Simulation summary

Task: estimate the WC result for MnFeAl2 (Fm-3m).
Answer: magnetization M 0.66 μ_B/atom
When MnFeAl2 (alloy, Pm-3m) is measured, the saturation moment per atom is 0.44 μB (2 K, SQUID).